Computed values

Q: What does r2SCAN give for TaSnSe4 (P2/m)?
A: The D(E) averaged from about 0.4 eV below to about 0.4 eV above E_F is 0.324 states/eV per atom.

Q: What does PBEsol give for NiB (Cmcm)?
A: The E_f is -0.3 eV atom⁻¹.
In experiments on it, the formation enthalpy is -46 kJ/mol, or -0.2384 eV/atom (quoted from thermochemical reference data).

Q: What does LDA give for ordered SnSSe0.75Te0.25 (P3m1)?
A: The E_f is -0.4 eV atom⁻¹.

Q: What does PBE give for FeNiSeTe (P3m1) (3 + 3 superlattice)?
A: The E_f is -0.1 eV atom⁻¹.

Task: estimate the PET-OMAD-S (machine-learned potential) result for Ba2AgAuBi2 (P-6m2) (1 + 1 superlattice).
Answer: VRH shear modulus G 23.23 GPa, Young's modulus (Voigt–Reuss–Hill average) 58.08 GPa, maximum zone-centre vibrational frequency of the computational cell 132.1 cm^-1, Poisson's ratio ν_H in the Hill approximation 0.250, aggregate compressional wave velocity V_P 2.842 km/s and v_t (polycrystal) 1.640 km/s

Q: What does PBE give for a freestanding sheet of VPO3 (two layers, turned 180°, O over O) (remark: doubtful: the run may have ended in a false, metastable or unconverged electronic or spin state)?
A: The work function is 4.6 eV.

Task: estimate the RPBE result for ordered LiTa0.5Nb0.5O3 (R3) (1 + 1 superlattice) (remark: doubtful).
Answer: electron effective mass 1.37 m₀

Task: estimate the r2SCAN result for MoGeSi (Cmcm) (remark: doubtful: it includes the strain energy of another functional's geometry).
Answer: E_f -0.3 eV atom⁻¹

Q: What does PBEsol give for TiVO4 (P-421m) (2 + 2 superlattice)?
A: The magnetization M is 0.2 Bohr magnetons per atom.

Task: estimate the PBE result for A-type Gd2O3.
Answer: atomic volume 14 Å^3/atom
In experiments on Gd2O3 (Ia-3), the volume is 15.80 Å³/atom (293 K, diffraction).

Task: estimate the PBE+D3(BJ) result for ordered Cd0.25Mg0.25Zn0.5Se (P3m1).
Answer: electron effective mass 0.11 m₀

Task: estimate the PET-OMat-S (machine-learned potential) result for MnFeNi (I4mm).
Answer: elastic stiffness constant C44 108.8 GPa, maximum zone-centre vibrational frequency of the computational cell 232.2 cm^-1, Poisson's ratio ν_H in the Hill approximation 0.245, aggregate compressional wave velocity V_P 4.590 km/s, v_t (polycrystal) 2.668 km/s and Debye temperature from elastic constants 392.9 K